Simulation summary

- WC-type hafnium monosulfide (P-6m2, #187), biaxially strained by +2.4% in the (11-20) plane: PBEsol DOS within ~0.2 eV of E_F 0.052 states/eV per atom, energy difference ΔE with respect to the unstrained lattice 17.67 meV/atom, mean in-plane normal stress in the tension-positive convention 7.095 GPa
- kyawthuite (SbBiO4) (C2/c, #15): SevenNet-l3i5 (machine-learned potential) min. optical phonon freq. at Γ (imag. as negative) 74.60 cm^-1
- Pb4ZnS5 (I-4m2, #119): PBEsol min. optical phonon freq. at Γ (imag. as negative) -53.58 cm^-1
- GaAlAs2 (R3m, #160): HSE06 (remark: without LO-TO splitting) highest Γ-point phonon frequency 380 cm^-1
- MgY2Sc (P4/mmm, #123): r2SCAN lattice parameter a 3.691 Å, lattice parameter c 8.385 Å, crystallographic density D_x 3.592 g/cm3, mean distance to the closest neighbouring atom 3.344 Å
- Mg3CdO4 (Imm2, #44), keeping the Mg3ZnO4 lattice: RS-DDH theoretical smallest valence-to-conduction band gap at the same k-point 4.990 eV
- In3Al2AsSb4 (R3m, #160), under biaxial strain of +2% in the (10-10) plane, other dimensions fixed: SevenNet-0 (machine-learned potential) (remark: without LO-TO splitting) highest Γ-point phonon frequency 286 cm^-1
- Pb4CdSTe4 (R-3m, #166), biaxially strained by -1.6% in the (0001) plane: PBEsol energy difference ΔE with respect to the unstrained lattice 3.287 meV/atom, mean in-plane normal stress in the tension-positive convention -1.100 GPa
- TaGa (Cmcm, #63): HSE06 (remark: without LO-TO splitting) highest Γ-point phonon frequency 304 cm^-1
- Ba4AsI5 (C2/m, #12): PBEsol heat of formation -1.81 eV/atom
- CsOsF6 (R-3m): PBEsol G_VRH 5.53 GPa, Young's modulus (Voigt–Reuss–Hill average) 14.50 GPa, single-crystal elastic constant C11 24.25 GPa, single-crystal elastic constant C12 9.87 GPa, single-crystal elastic constant C13 5.58 GPa, single-crystal elastic constant C33 24.68 GPa
- LaThN2I (P2_1/m, #11), under 3 GPa: MACE-MPA-0 (machine-learned potential) min. optical phonon freq. at Γ (imag. as negative) 41.50 cm^-1
- B3N2P (I-4m2, #119), under 12 GPa: SCAN volume 7.3 Å^3/atom
- kesterite Cu2ZnGeS4 (I-4): r2SCAN min. optical phonon freq. at Γ (imag. as negative) 80.74 cm^-1
- ZnHfPtPd (F-43m): SevenNet-l3i5 (machine-learned potential) min. optical phonon freq. at Γ (imag. as negative) 78.53 cm^-1
- HfMoGe2 (Imm2, #44): PET-OMat-S (machine-learned potential) heat of formation -0.13 eV/atom
- Ti2NbZn3 (P4/mmm, #123): v2-sregTM DOS within ~0.2 eV of E_F 0.914 states/eV per atom
- Y2SnN (R-3m, #166): rev-vdW-DF2 DOS within ~0.2 eV of E_F 0.282 states/eV per atom, mean Fermi velocity ⟨v_F⟩ 6.149 10⁵ m/s
- ScZr4 (I4/m, #87): r2SCAN (remark: doubtful) resistivity ρ at 300 K 82.0 μΩ-cm
- InAl4N5 (I-4, #82): PBEsol incompressibility 186 GPa
- orthorhombic BeSiN2 (Pna21), -0.8% biaxial strain in the (001) plane: PBEsol volume 8.2 Å^3/atom [measured: unstrained BeSiN2 (Pna21): volume = 8.36 Å³/atom (diffraction)]
- ZrSnTe (P4/nmm, #129): rSCAN (remark: doubtful) DOS within ~0.2 eV of E_F 0.189 states/eV per atom
- MgSc2CAs (P4/mmm, #123): SevenNet-0 (machine-learned potential) (remark: without LO-TO splitting) highest Γ-point phonon frequency 526 cm^-1
- Ba2GeAl (R3m, #160): vdW-DF3-opt2 volume 37.3 Å^3/atom
- Mg2V2IBr7 (Cm, #8): HLE17 (remark: not the ground state) maximum local spin moment 2.823 μB
- Sc2HfTe4 (Cmmm), -1% biaxial strain in the (001) plane: BEEF-vdW DOS within ~0.2 eV of E_F 0.634 states/eV per atom, energy difference ΔE with respect to the unstrained lattice 1.831 meV/atom, mean in-plane normal stress in the tension-positive convention -1.019 GPa
- Al2TaC3 (P-3m1), +1% biaxial strain in the (10-10) plane: PBEsol lattice parameter c 7.571 Å, crystallographic density D_x 7.273 g/cm3, mean distance to the closest neighbouring atom 2.155 Å, min. Al–1NN distance 2.139 Å, largest Al–ligand distance in the first coordination shell 2.214 Å, strain perpendicular to the (10-10) plane -0.655 %
- CaSbO2Cl (P2_1/m, #11), biaxially strained by -2% in the (001) plane: DD-r2SCANH+SOC theoretical band gap 5.42 eV
- Mg4Cd2TeSe5 (P1, #1), ε_[001] = -1%, uniaxial: r2SCAN min. optical phonon freq. at Γ (imag. as negative) 41.59 cm^-1, mean electronic dielectric constant ε_∞ 4.997, n_∞ (orientational average) 2.236
- Hf3TaC (Pm-3m, #221): HISS DOS within ~0.2 eV of E_F 0.924 states/eV per atom, G_VRH 87.47 GPa, Young's modulus (Voigt–Reuss–Hill average) 223.5 GPa, single-crystal elastic constant C11 277.5 GPa, single-crystal elastic constant C12 112.2 GPa, single-crystal elastic constant C44 90.83 GPa
- TaMoS3Te (P3m1, #156), biaxially strained by -1% in the (0001) plane: r2SCAN+rVV10 (remark: doubtful: a missing or small moment may come from starting with too little spin, or none) net spin moment 0.00 μB/atom
- zinc-blende cadmium sulphide (F-43m, #216), ε_[001] = +2%, uniaxial: PBEsol (remark: without LO-TO splitting) highest Γ-point phonon frequency 235 cm^-1 [measured: CdS (F-43m): highest zone-centre phonon = 246 cm⁻¹ (film, 4.1 nm, 100 K, in situ resonant Raman)]